Computed values

[optB86b-vdW] CrTaN2 in P3m1: density of states within about 0.4 eV of the Fermi level = 0.562 states/eV per atom, spin polarisation near the Fermi level = 4.18 %, largest spin moment on one atom = 1.724 μB
[PW91] Ru3LaSi2 in P6/mmm, Ga_{Si}, with 25% gallium: density of states within about 0.4 eV of the Fermi level = 0.899 states/eV per atom
[DFT (PBEsol)] cubic titanium carbide: volume = 9.9 Å³ per atom [experiment: volume 10.13 Å³/atom (diffraction)]
[MACE-MPA-0+D3(BJ) (machine-learned potential)] AlGaN2 in Pmn2_1, O_{N} (next to 1 Al and 3 Ga), 1-in-16 replacement: substitution energy = -1.84 eV